DFT results

ferroelectric lithium metaniobate (R3c) by r²SCAN -> lowest ω_opt(Γ) (< 0 if imaginary) 156.1 cm⁻¹, mean phonon thermal conductivity κph at a temperature of 300 K 4.562 W m⁻¹ K⁻¹, lattice contribution to the thermal conductivity normal to the c axis at 300 K 4.021 W m⁻¹ K⁻¹, lattice thermal conductivity κL along c at 300 K 5.646 W m⁻¹ K⁻¹, mean phonon thermal conductivity κph at 300 K, excluding phonon-isotope scattering 4.570 W m⁻¹ K⁻¹; vs experiment: thermal conductivity = 4.434 W/(m K) (295 K), thermal conductivity = 4.5 W/(m K) (single crystal, in the basal plane, 300 K), thermal conductivity = 4.4 W/(m K) (single crystal, along c, 300 K)
tetragonal C1 Ga2 Hf6 (P4/mmm), keeping the Ti₆Ga₂C lattice by HSE12s -> density of states within about 0.2 eV of the Fermi energy 0.505 states/eV per atom
TaNbWZn (I4/mmm) by PET-OMat-S (machine-learned potential) -> G_Hill 79.24 GPa, VRH Young's modulus 207.4 GPa, max. Γ phonon freq. (computed cell) 224.2 cm⁻¹, energy of mixing ΔE_mix (reference states: Nb₂WZn and Ta₂WZn, both in space group P4/mmm) 0.857 meV atom⁻¹, Hill-averaged Poisson ratio 0.309, longitudinal acoustic velocity (polycrystalline average) 4.702 km s⁻¹
Ga4Al4TeSe7 (P3m1) by HSE06+D3(BJ) -> calculated smallest direct gap 1.897 eV, harmonic average of the effective mass of holes over crystal directions 0.279 mₑ, G_Hill 22.67 GPa, VRH Young's modulus 56.31 GPa, stiffness matrix element C11 102.8 GPa, stiffness matrix element C12 27.57 GPa